DFT results

## RuWNbTa (F-43m, cubic)
PET-MAD-S 1.6 (machine-learned potential) results
bulk modulus K: 192 GPa

## Mg3Pd4Al2 (P-3m1), neutral Mg-on-Al antisite, 36-atom cell
r²SCAN results
mean density of states in a window of roughly ±0.4 eV centred on EF: 0.357 states/eV per atom

## Ce2N2Se (P-3m1, trigonal), (11-20) slab, 7.8 Å thick film
GGA-PBEsol results
calculated minimum direct band gap: 1.093 eV

## CrTaGe, (10-10)-oriented film, around 12 Å in thickness, indices relative to the ordered structure's axes, outermost Ta exchanged for W
r²SCAN results
remark: doubtful
net magnetic moment μ: 0.23 μB per atom

## LuVO4 (C2/c), Sn substituting for Lu, 1 in 4
HSE06 results
calculated largest energy gap near the Fermi level: 3.100 eV
calculated HOMO-LUMO energy gap ΔEHL: 0.000 eV
lab value: undoped LuVO4 (I41/amd): band gap 3.76 eV (optical absorption)

## HfZrGe2As2 (P4mm), P substituting for As (5-fold site), 1 in 8
r²SCAN results
energy of substitution: -0.08 eV

## Pd8W (I4/mmm, tetragonal), (110) slab, 17.4 Å thick film
r²SCAN results
workfunction: 4.75 eV

## Sc2Te (C2/m, monoclinic), (100) slab, 22.5 Å thick film
HSE06 results
mean density of states in a window of roughly ±0.2 eV centred on EF: 0.515 states/eV per atom

## Bi2Si3O9 (P63/m), Lu substituting for Bi, 1 in 4
SevenNet-0 (machine-learned potential) results
energy of substitution: -5.70 eV

## V5S4 (I4/m, tetragonal), (101) slab, 5.9 Å thick film
HSE06 results
workfunction: 3.83 eV

## Zn5Cu4Pd, (110)-oriented film, t ≈ 8 Å, outermost Zn atoms replaced with Al
GGA-PBEsol results
remark: doubtful
mean density of states in a window of roughly ±0.2 eV centred on EF: 0.283 states/eV per atom

## GaV4Ta4Ge3 (P2/m, monoclinic)
PET-OMat-S (machine-learned potential) results
transverse acoustic velocity vT in polycrystalline form: 2.747 km/s
elastic Debye temperature θD: 367.9 K